Calculated properties

rhombohedral K₄ZnSb₂ (space group R3̄m), +2% (101̄0) biaxial strain; r2SCAN+D4; atomic volume 44 Å³/atom
In4NPAs2 (space group P-4m2); DFT-PBEsol; atomic volume 24 Å³/atom
hexagonal MgScZn (space group P6̄2m); PET-OMat-S (machine-learned potential); atomic volume 20 Å³/atom
ZrGa2-type TiAl₂, -1% (100) biaxial strain; PET-MAD-S 1.6 (machine-learned potential); atomic volume 15 Å³/atom; vs experimental value: unstrained TiAl2 (Cmmm): volume 16.09 Å³/atom (diffraction)
tetragonal SrAcGaO₄ (space group I4mm); DFT-r2SCAN; atomic volume 14 Å³/atom
cubic Ti₂NbGa (space group Fm3̄m); PET-OMat-S (machine-learned potential); atomic volume 17 Å³/atom
Hf2WN (space group Immm); DFT (LDA); atomic volume 15 Å³/atom
cubic ZnPb₃Te₄ (space group P4̄3m); SevenNet-l3i5+D3(BJ) (machine-learned potential); atomic volume 42 Å³/atom
orthorhombic Au₂Al (space group Cmc2₁); DFT-r2SCAN; atomic volume 17 Å³/atom
tetragonal BaMgGa₃ (space group I4̄m2); AM05; atomic volume 23 Å³/atom
monoclinic TiHfTaGe₆ (space group P2), external pressure of 1.5 GPa; DFT-HSE06; atomic volume 16 Å³/atom
AuNiIn (space group F-43m); PET-OMat-S (machine-learned potential); atomic volume 20 Å³/atom
Si4GeSn3 (space group Pmm2); DFT (LDA); atomic volume 25 Å³/atom
tetragonal Mg₃Cu₂In (space group P4/mmm); MACE-MPA-0 (machine-learned potential); atomic volume 18 Å³/atom
monoclinic ZrAu₂CuZn₂ (space group C2/m); DFT-r2SCAN; atomic volume 16 Å³/atom
SrPb3S4 (space group R-3m), +1% uniaxial strain along [1-100]; DFT (LDA); atomic volume 25 Å³/atom
monoclinic CsKLi₂ZrTe₄ (space group P2); DFT-HSE06; atomic volume 37 Å³/atom
tetragonal Li₃AsO₄ (space group I4̄2m); PET-OMat-S (machine-learned potential); atomic volume 11 Å³/atom
tetragonal BaWO₄, external pressure of 1.5 GPa; optPBE-vdW; atomic volume 17 Å³/atom
tetragonal MgCdTe₂ (space group P4̄m2), +1.5% (001) biaxial strain; r2SCAN+D3(BJ); atomic volume 34 Å³/atom
orthorhombic Nb₃TiCN₂ (space group Imm2); HISS; atomic volume 12 Å³/atom
trigonal ScAl₅N₆ (space group P3m1), +1.5% (0001) biaxial strain; PET-OMAD-S (machine-learned potential); atomic volume 11 Å³/atom
orthorhombic Hg₂Br₃I (space group Pmm2); r2SCAN+D3(BJ); atomic volume 35 Å³/atom
tetragonal AgAlTe₂ (space group P4̄m2); DFT-r2SCAN; atomic volume 31 Å³/atom; vs experimental value: AgAlTe2 (I-42d): volume 29.31 Å³/atom (diffraction)
orthorhombic Ca₂SiO₄ (space group Pbam); vdW-DF-cx; atomic volume 11 Å³/atom; vs experimental value: Ca2SiO4 (P21/c): volume 12.33 Å³/atom (diffraction)
Mg4Pt3AuAl2 (space group C2); r2SCAN+SOC; atomic volume 18 Å³/atom
cubic LiLuNiSn (space group F4̄3m); DFT-PBEsol; atomic volume 16 Å³/atom
B7AlN4P4 (space group P3m1); PET-OMat-S (machine-learned potential); atomic volume 9 Å³/atom
tetragonal In₅PSb₄ (space group I4̄); PBEsol+D3(BJ); atomic volume 32 Å³/atom
cubic CdCoNiPb (space group F4̄3m); r2SCAN-L; atomic volume 17 Å³/atom
monoclinic CsRbHfCl₂I₄ (space group Cm); DFT-HSE06; atomic volume 42 Å³/atom
orthorhombic PbSn₂S₃ (space group Immm); DFT-PBEsol; atomic volume 24 Å³/atom